DFT results

With GGA-PBEsol, we obtain for CoMnNi$_3$Pd$_3$ [P$\bar{4}$m2] a cell length a of 3.665 Å, a lattice parameter c of 7.399 Å, a density of 10.18 g/cm^3, a mean nearest-neighbour distance of 2.534 Å, a shortest Co nearest-neighbour distance of 2.506 Å and a maximum first-shell Co–neighbour separation r$_{max}$ of 2.592 Å. Calculations on KLaNbO$_6$Zr [F$\bar{4}$3m] (at 2.5 GPa) with GGA-PBEsol yield a cell length a of 8.089 Å, a density of 5.750 g/cm^3, a mean nearest-neighbour distance of 2.166 Å, a shortest La nearest-neighbour distance of 2.860 Å, a maximum first-shell La–neighbour separation r$_{max}$ of 2.860 Å and a dilatation ΔV/V of -1.316 %. With GGA-PBEsol, we obtain for HfPbSe$_8$Ta$_2$ [Cm] (remark: doubtful) a cell length a of 18.87 Å. When In8IrLa2 (P4/mmm) is measured, a = 4.703, c = 12.36 Å (powder X-ray diffraction of In-flux-grown crystals). Calculations on In$_8$IrLa$_2$ [P4/mmm] with r²SCAN yield a cell length a of 4.732 Å, a lattice parameter c of 12.43 Å, a density of 8.286 g/cm^3 and a mean nearest-neighbour distance of 3.080 Å.